GGA-PBEsol run on dicobalt phosphide (space group Pnma, No. 62) finished: E_form = -0.63 eV atom⁻¹; vs experiment: formation enthalpy = -45 kcal/mol (298 K)
PET-OMat-S (machine-learned potential) run on AlGa2N3 (space group Cc, No. 9), uniaxial strain ∥ [100]: -0.5% finished: energy relative to the unstrained structure = 0.260 meV per atom, uniaxial stress (tension positive) = -1.462 GPa
SCAN run on HAlO2 (space group Pa-3, No. 205) finished: atomic volume = 6.7 A^3/atom; vs experiment: HAlO2 (Pnma): volume = 7.38 Å³/atom (diffraction)
PBE+D3(BJ) run on indium monotelluride (space group P63/mmc, No. 194), +1.5% strain along [11-20], no Poisson relaxation (remark: without LO-TO splitting) finished: highest optical phonon frequency at Γ = 200 1/cm
GGA-PBEsol run on Zn6S2Se3Te (space group P3m1, No. 156), applied [0001]–[1-100] shear of +3% finished: calculated band-gap energy = 0.25 eV
GW (G0W0 from PBE) run on NaSnN (space group P63mc, No. 186), uniaxial strain ∥ [0001]: -2% finished: calculated band-gap energy = 1.66 eV
PET-OMat-S (machine-learned potential) run on Ni5Al3 (space group Cmmm, No. 65), ε_biax = -2% in the (001) plane finished: energy relative to the unstrained structure = 8.489 meV per atom, mean in-plane stress σ_∥ (positive = tensile) = -5.899 GPa
HSE06@PBE run on β-silicon nitride, under an applied pressure of 16 GPa finished: calculated smallest direct gap = 6.249 eV; vs experiment: Si3N4 (cubic spinel, Fd-3m) at ambient pressure: band gap = 4.8 eV (powder, soft X-ray absorption and emission spectroscopy)
SevenNet-0 (machine-learned potential) run on Pb2ZrHfO6 (space group R3m) (remark: without LO-TO splitting) finished: highest optical phonon frequency at Γ = 768 1/cm
GGA-PBE run on theta-Al2O3 (space group C2/m) finished: electron effective mass m* = 0.38 m_e
PET-OMat-S (machine-learned potential) run on aluminum nitride, uniaxial strain ∥ [0001]: -0.8% (remark: without LO-TO splitting) finished: highest optical phonon frequency at Γ = 714 1/cm; vs experiment: AlN (F-43m): highest zone-centre phonon = 646 cm⁻¹ (film, infrared spectroscopic ellipsometry)
GGA-PBE run on Mn4NiP (space group Pccm, No. 49) finished: a = 5.297 Å, b lattice parameter = 5.545 Å, c-axis length = 4.696 Å
PET-MAD-S 1.6 (machine-learned potential) run on SiGe (space group R3m), +0.8% biaxial strain in the (0001) plane finished: atomic volume = 21.7 A^3/atom
PBE+D3(BJ) run on antimony trisulfide (space group R-3m, No. 166) finished: atomic volume = 23.6 A^3/atom; vs experiment: Sb2S3 (Pnma): volume = 24.37 Å³/atom (diffraction)
GGA-PBE run on SrAl4 (space group I4/mmm, No. 139), uniaxial strain ∥ [001]: -1.5% finished: atomic volume = 22.2 A^3/atom
r²SCAN run on wurtzite indium phosphide finished: single-crystal elastic constant C33 = 135.6 GPa, single-crystal elastic constant C44 = 28.52 GPa
MACE-MPA-0 (machine-learned potential) run on WTeO6 (space group P4mm) (remark: without LO-TO splitting) finished: highest optical phonon frequency at Γ = 879 1/cm
PBE+D3(BJ) run on lithium bromide (space group P63/mmc, No. 194) finished: polycrystalline transverse sound velocity = 2.419 km s⁻¹, elastic Debye temperature θ_D = 294.9 K; vs experiment: LiBr (Fm-3m): Debye temperature = 340 K (from measurements near half the Debye temperature); LiBr (NaCl structure, Fm-3m): transverse speed of sound = 2.072 km/s (polycrystal, derived from elastic constants and density, VRH average)
GGA-PBEsol run on La6ZnSnC2 (space group P4/mmm, No. 123) finished: mean density of states in a window of roughly ±0.2 eV centred on E_F = 0.933 states/eV per atom
HSE06@PBE run on ordered Cd0.25Hg0.25Zn0.5S (space group P3m1, No. 156), under an applied pressure of 6 GPa finished: calculated smallest direct gap = 1.779 eV
PET-MAD-S 1.6+D3(BJ) (machine-learned potential) run on ordered In0.5Al0.5Sb (space group I-42d, No. 122), ε_biax = +2% in the (001) plane finished: minimum optical phonon frequency ω_min at the Γ point (imaginary modes negative) = 46.69 1/cm
HSE06@PBE run on BaLaAlO4 (space group I4mm, No. 107) finished: calculated band-gap energy = 4.60 eV
GGA-PBE run on Bi2O2Se (space group I4/mmm), +4.5% shear strain between [100] and [001] finished: calculated smallest direct gap = 1.281 eV
rev-vdW-DF2 run on manganese(II) chloride (space group C2/m, No. 12), in the MnBr2 lattice finished: highest spin moment of any atom = 4.439 Bohr magnetons